DFT results

Task: estimate the SCAN result for rhombohedral cesium germanium triiodide.
Answer: volume 41.5 Å^3/atom
Experimentally, it has a volume of 42.79 Å³/atom (293 K, diffraction).

Q: What does r²SCAN+D4 give for green phase BaHo2CuO5?
A: The volume is 13.4 Å^3/atom.
When BaHo2CuO5 (Pnma) is measured, the volume is 13.67 Å³/atom (diffraction).